{"formula": "Nb7Cr", "sg": "No. 139", "xc": "DFT-PBEsol", "mean atomic volume [Å^3/atom]": 16.7}
{"formula": "Ru4Ir5", "sg": "No. 139", "xc": "DFT-PBEsol", "single-crystal elastic constant C33 [GPa]": 629.6, "single-crystal elastic constant C44 [GPa]": 298.4, "Hill-averaged Poisson ratio": 0.224, "v_L (polycrystal) [km s⁻¹]": 6.197, "v_t (polycrystal) [km s⁻¹]": 3.694, "Debye temperature from elastic constants [K]": 508.4}
{"formula": "Cd6SSeTe4", "sg": "No. 156", "xc": "DFT-r2SCAN", "E_form [eV atom⁻¹]": -0.60}
{"formula": "Mg2BeZn2Te5", "sg": "I-4m2", "xc": "PET-MAD-S 1.6 (machine-learned potential)", "lowest optical-branch frequency at the BZ center (negative for an imaginary mode) [cm^-1]": 42.63}
{"formula": "RuAl2", "sg": "No. 139", "case": "+1.5% biaxial strain in the (100) plane", "xc": "SCAN", "mean atomic volume [Å^3/atom]": 13.8}
{"formula": "Sr3Mg3In2Ga", "sg": "No. 189", "xc": "PET-OMAD-S (machine-learned potential)", "G_Hill [GPa]": 13.40, "isotropic Young's modulus in the Voigt–Reuss–Hill (VRH) scheme [GPa]": 35.24, "single-crystal elastic constant C11 [GPa]": 43.24, "single-crystal elastic constant C12 [GPa]": 23.14, "single-crystal elastic constant C13 [GPa]": 28.79, "single-crystal elastic constant C33 [GPa]": 37.12}
{"formula": "Mn3N", "sg": "P6322", "xc": "HLE17", "DOS within ~0.2 eV of E_F [states/eV per atom]": 0.665, "degree of spin polarisation around E_F [%]": -61.47, "maximum local spin moment [μB]": 3.449}
{"formula": "CuNCO", "sg": "No. 11", "xc": "r2SCAN+D3(BJ)", "E_form [eV atom⁻¹]": -0.34}
{"formula": "TiVMo2O6", "sg": "No. 146", "xc": "DFT (LDA)", "remark": "doubtful: it includes the strain energy of another functional's geometry", "E_form [eV atom⁻¹]": -2.59}
{"formula": "Fe4AlSi3", "sg": "No. 123", "case": "-2.4% biaxial strain in the (100) plane", "xc": "DFT-HSE06", "DOS within ~0.2 eV of E_F [states/eV per atom]": 0.132}
{"formula": "Ca2Rh3Zn", "sg": "No. 166", "case": "+1% uniaxial strain along [0001]", "xc": "DFT-r2SCAN", "unit-cell edge length a [Å]": 5.426, "c [Å]": 12.56, "crystal density [g/cm^3]": 7.064, "⟨d_NN⟩ [Å]": 2.761, "minimum first-shell coordination distance d_min of Zn [Å]": 2.615, "longest center-to-vertex distance in the Zn coordination polyhedron [Å]": 2.615}
{"formula": "ordered ZnSe0.125Te0.875", "sg": "No. 25", "case": "+2.4% shear strain between [100] and [001]", "xc": "DFT-r2SCAN", "remark": "doubtful", "extinction coefficient κ (λ = 589 nm)": 0.117, "extinction coefficient κ (λ = 193 nm)": 2.281}
{"formula": "Sr4TaNbO9", "sg": "No. 158", "xc": "PET-OMat-S (machine-learned potential)", "single-crystal elastic constant C44 [GPa]": 36.05, "Hill-averaged Poisson ratio": 0.312, "v_L (polycrystal) [km s⁻¹]": 5.252, "v_t (polycrystal) [km s⁻¹]": 2.744, "Debye temperature from elastic constants [K]": 364.7}
{"formula": "CaAuBi", "sg": "No. 194", "case": "at 4 GPa", "xc": "DFT-r2SCAN", "ΔV/V_0 [%]": -7.577}
{"formula": "Au3Cu7", "sg": "No. 12", "xc": "DFT-r2SCAN", "minimum first-shell coordination distance d_min of Au [Å]": 2.597, "longest center-to-vertex distance in the Au coordination polyhedron [Å]": 2.806}
{"formula": "C2H6Zn", "sg": "No. 14", "case": "at 1 GPa", "xc": "r2SCAN+D3(BJ)", "longest center-to-vertex distance in the Zn coordination polyhedron [Å]": 1.929, "ΔV/V_0 [%]": -8.188}
{"formula": "C40H60N2O6", "sg": "No. 2", "xc": "N12-SX", "calculated E_g^dir [eV]": 1.765, "experiment": "C40H60N2O6 (P-1): optical gap 1.91 eV (film, optical absorption)"}
{"formula": "MoNiAg2Al6", "sg": "Amm2", "case": "at 3 GPa", "xc": "r2SCAN+SOC", "DOS within ~0.2 eV of E_F [states/eV per atom]": 0.282}
{"formula": "SnZn4S3Se2", "sg": "No. 44", "xc": "RS-DDH", "calculated E_g^dir [eV]": 2.057}
{"formula": "Na2PbSiSe4", "sg": "No. 121", "xc": "PET-OMat-S (machine-learned potential)", "remark": "without LO-TO splitting", "highest optical phonon frequency at Γ [cm^-1]": 390}
{"formula": "PdPt2Sb2", "sg": "No. 166", "case": "-2% uniaxial strain along [11-20]", "xc": "SevenNet-0 (machine-learned potential)", "total energy per atom referenced to zero strain [meV per atom]": 0.010, "uniaxial normal stress (compression negative) [GPa]": -0.071}
{"formula": "TaS", "sg": "P63/mmc", "xc": "DFT (LDA)", "mean atomic volume [Å^3/atom]": 14.7}
{"formula": "C15b MgLaNi4", "case": "-1.5% biaxial strain in the (001) plane", "xc": "DFT-PBEsol", "mean atomic volume [Å^3/atom]": 14.3}
{"formula": "Hf6RuRh", "sg": "I4/mmm", "xc": "MS-PBEl", "E_form [eV atom⁻¹]": -0.41}
{"formula": "BiGaSO6", "sg": "No. 149", "xc": "DFT-HSE06", "B_0 [GPa]": 173}
{"formula": "V6GaN", "sg": "No. 148", "xc": "MACE-MPA-0 (machine-learned potential)", "B_0 [GPa]": 131}
{"formula": "AsS2", "sg": "C2/m", "case": "+2% uniaxial strain along [010]", "xc": "HSE06+D3", "calculated E_g^dir [eV]": 2.261, "hole effective mass m_h* harmonically averaged over directions [m_e]": 0.398, "total energy per atom referenced to zero strain [meV per atom]": 2.269, "uniaxial normal stress (compression negative) [GPa]": 1.578}
{"formula": "ferrocene (C10H10Fe)", "sg": "No. 14", "case": "at 4 GPa", "xc": "rVV10", "calculated E_g^dir [eV]": 2.579}
{"formula": "C8H20AuF6N4P", "sg": "No. 12", "xc": "TPSSh", "calculated energy band gap [eV]": 4.48}
{"formula": "Cd2Zn2SeTe3", "sg": "Amm2", "xc": "DFT-r2SCAN", "E_form [eV atom⁻¹]": -0.59}
{"formula": "Fe5GaGe2", "sg": "I4/mmm", "xc": "DFT (LDA)", "single-crystal elastic constant C13 [GPa]": 184.5, "single-crystal elastic constant C33 [GPa]": 376.8, "single-crystal elastic constant C44 [GPa]": 144.3, "maximum local spin moment [μB]": 2.249, "magnetocrystalline anisotropy K per atom (K > 0 for an easy axis) [meV per atom]": -0.007, "magnetocrystalline anisotropy energy density (positive for an easy axis) [MJ/m³]": -0.108}
{"formula": "SiPd2", "sg": "I4/mmm", "case": "+2.25% shear strain between [100] and [001]", "xc": "SCAN", "DOS within ~0.2 eV of E_F [states/eV per atom]": 0.334}